Calculated properties

crystal & symmetry & system & method & maximum directional lattice thermal conductivity at 300 K from the Boltzmann transport equation with r2SCAN [W/mK] & direction-averaged phonon thermal conductivity of the isotopically pure crystal at 300 K from the Boltzmann transport equation with r2SCAN [W/mK] & Γ$_{4ph}$/Γ$_{total}$ of heat-carrying phonons at 300 K (r2SCAN, BTE) [%] & mean free path above which phonons carry half of the heat at 300 K (Boltzmann transport, r²SCAN) [nm] & a-axis lattice thermal conductivity at 300 K (r2SCAN, phonon BTE) [W/mK] & b-axis κ$_l$ at T = 300 K obtained by solving the BTE with the r²SCAN functional [W/mK] & experimental value \\
\hline
β-yttrium disilicate & C2/m & temperature: 300 & r²SCAN & 10.81 & 8.31 & 15.5 & 35.8 & 10.67 & 6.34 & thermal conductivity 5.4 W/(m K) (295 K) \\